DFT results

## rhombohedral tantalum tungsten molybdenum nitride TaWMoN3 (space group R3)
SevenNet-0 (machine-learned potential) results
Voigt–Reuss–Hill shear modulus: 93.66 GPa
Young's modulus E in the Hill approximation: 255.8 GPa
stiffness matrix element C11: 452.1 GPa
stiffness matrix element C12: 250.4 GPa
stiffness matrix element C13: 215.6 GPa
stiffness matrix element C33: 599.9 GPa

## HgZnSe2 (space group P3m1)
SevenNet-0 (machine-learned potential) results
wavenumber of the lowest-lying optical phonon at the Brillouin zone centre (negative if imaginary): 10.95 cm^-1

## HfMo2Cr (space group P2/m)
SevenNet-0 (machine-learned potential) results
remark: doubtful: it relaxed to a cell whose proportions differ from the given one's by over 8%; without LO-TO splitting
highest optical phonon frequency at Γ: 223 cm^-1

## hexagonal WMoSe2S2 (space group P-6m2)
PBE+D3(BJ) results
calculated direct band gap: 0.671 eV
measured: WMoSe2S2 (alloy, P63/mmc): optical gap = 1.74 eV (nanostructure, UV-Vis absorbance)

## orthorhombic Ti3VCN3 (space group Amm2)
SCAN results
electronic DOS in a window of about ±0.2 eV centered on the Fermi energy: 0.411 states/eV per atom

## Pd8In2Se (space group P4/mmm)
AM05 results
remark: doubtful: it includes the strain energy of another functional's geometry
enthalpy of formation: -0.42 eV per atom

## trigonal Al3As2Sb (space group P3m1)
PBE results
transverse wave speed cT in a polycrystalline solid: 3.040 km/s
elastic Debye temperature θD: 340.8 K

## TaPtS3Se, 2D sheet, under an in-plane biaxial strain of +2%
r2SCAN results
electronic DOS in a window of about ±0.2 eV centered on the Fermi energy: 0.628 states/eV per atom